Computed values

DFT-HSE06 predicts that pseudobrookite-type Sc2TiO5 has a computed least direct gap of 5.03 eV.
DFT-HSE06 predicts that monoclinic tin(IV) selenide (space group P21/c) has a computed least direct gap of 1.66 eV. As measured, SnSe2 (P-3m1) has a smallest direct gap of 1.62 eV (optical measurement).
DFT-HSE06 predicts that TbCoO3 (space group Pnma) (remark: 4f levels left out) has a computed least direct gap of 3.16 eV.
DFT-HSE06 gives hexagonal ordered W0.25Mo0.75Se2 (space group P-6m2) a computed least direct gap of 1.72 eV and a computed band gap with spin-orbit coupling of 1.19 eV.
DFT-HSE06 gives orthorhombic Bi3RuO7 (space group C2221) a computed least direct gap of 1.04 eV.
HSEsol predicts that orthorhombic Bi11In20SbSe48 (space group F222) has a computed least direct gap of 1.77 eV, a computed band gap with spin-orbit coupling of 1.37 eV, a density of 6.38 g/cm³ and an energy above competing phases of 89 meV/atom.
DFT-HSE06 predicts that orthorhombic Ba2Ga6O11 (space group Pnnm) has a computed least direct gap of 4.63 eV, a density of 5.58 g/cm³ and an energy above competing phases of 1 meV/atom.
DFT-HSE06 gives rhombohedral NaDySe2 (space group R-3m) (remark: 4f levels left out) a computed least direct gap of 3.66 eV.
DFT-HSE06 gives CuHg2AlS4 (space group I-4) a computed least direct gap of 1.38 eV, a computed band gap with spin-orbit coupling of 1.37 eV, a density of 5.86 g/cm³ and an energy above competing phases of 7 meV/atom.
DFT-HSE06 gives monoclinic Na2Ga2S3 (space group C2/m) a computed least direct gap of 2.93 eV and a computed band gap with spin-orbit coupling of 2.93 eV.
DFT-HSE06 gives tetragonal thorium germanate (space group I41/amd) a computed least direct gap of 5.94 eV and a computed band gap with spin-orbit coupling of 5.68 eV.
DFT-HSE06 gives monoclinic arsenic tritelluride (space group P21/c) a computed least direct gap of 1.29 eV and a computed band gap with spin-orbit coupling of 1.07 eV. As measured, it has a band gap of 1.0 eV.
DFT-HSE06 predicts that CaAl2Si2-type BaCd2As2 has a computed least direct gap of 0.99 eV. When BaCd2As2 (P-3m1) is measured, the band gap is 0.73 eV (powder, photoluminescence).
DFT-HSE06 gives cubic Lu3Sb5O12 (space group I-43m) a computed least direct gap of 4.24 eV and a computed band gap with spin-orbit coupling of 4.20 eV.
DFT-HSE06 gives tetragonal BaCu2O2 (space group I41/amd) a computed least direct gap of 2.61 eV.
r²SCANh gives cubic Mg6VO8 (space group Fm-3m) a computed least direct gap of 2.10 eV, a density of 3.67 g/cm³ and an energy above competing phases of 27 meV/atom.
DFT-HSE06 predicts that delafossite silver ferrite (space group R-3m) has a computed least direct gap of 2.55 eV, a density of 6.51 g/cm³ and an energy above competing phases of -10 meV/atom. As measured, it has an optical gap of 1.82 eV (3-layer polytype, powder, diffuse reflectance) and a density of 6.39 g/cm³ (delafossite, single crystal, Berman balance in toluene).
DFT-HSE06 gives monoclinic Bi2InS4I (space group C2/m) a computed least direct gap of 2.14 eV.
DFT-HSE06 predicts that tetragonal Ba3CoO5 (space group I4/mcm) has a computed least direct gap of 2.16 eV, a density of 5.92 g/cm³ and an energy above competing phases of -2 meV/atom.
DFT-HSE06 gives brucite magnesium dihydroxide a computed least direct gap of 6.45 eV.
DFT-HSE06 predicts that rhombohedral InTaO3 (space group R-3) has a computed least direct gap of 2.20 eV.
DFT-HSE06 predicts that cubic Pb6GeO8 (space group F-43m) has a computed least direct gap of 3.45 eV.
DFT-HSE06 gives beta-zinc diphosphate (space group C2/m) a computed least direct gap of 6.46 eV, a density of 4.23 g/cm³ and an energy above competing phases of 29 meV/atom. When Zn2P2O7 (α, C2/c) is measured, the density is 4.1 g/cm³ (directly measured density).
HSEsol predicts that CdAsP (space group Pna21) has a computed least direct gap of 1.93 eV, a computed band gap with spin-orbit coupling of 1.77 eV, a density of 4.92 g/cm³ and an energy above competing phases of 26 meV/atom.
DFT-HSE06 gives cubic Ag3TaSe4 (space group P-43m) a computed least direct gap of 2.95 eV and a computed band gap with spin-orbit coupling of 2.43 eV.
DFT-HSE06 gives orthorhombic ZnGa2GeN4 (space group Pmn21) a computed least direct gap of 3.27 eV and a computed band gap with spin-orbit coupling of 3.27 eV. Measurements on ZnGa2GeN4 (alloy, P63mc) find a band gap of 3.02 eV.
DFT-HSE06 predicts that monoclinic Sr2ZnO3 (space group C2/c) has a computed least direct gap of 4.16 eV and a computed band gap with spin-orbit coupling of 4.16 eV.
DFT-HSE06 gives tetragonal Cs2MgCl4 (space group I4/mmm) a computed least direct gap of 6.39 eV.
DFT-HSE06 gives triclinic Sr6Nb2O11 (space group P1) a computed least direct gap of 5.12 eV and a computed band gap with spin-orbit coupling of 5.05 eV.
DFT-HSE06 gives Pb2PrSbO6 (space group R-3) (remark: 4f levels left out) a computed least direct gap of 3.98 eV and a computed band gap with spin-orbit coupling of 3.80 eV.
DFT-HSE06 predicts that orthorhombic Ag2SnTe2Se (space group Cmc21) has a computed least direct gap of 0.54 eV and a computed band gap with spin-orbit coupling of 0.37 eV.
DFT-HSE06 gives Zn3Al2Se6 (space group R3) a computed least direct gap of 2.93 eV.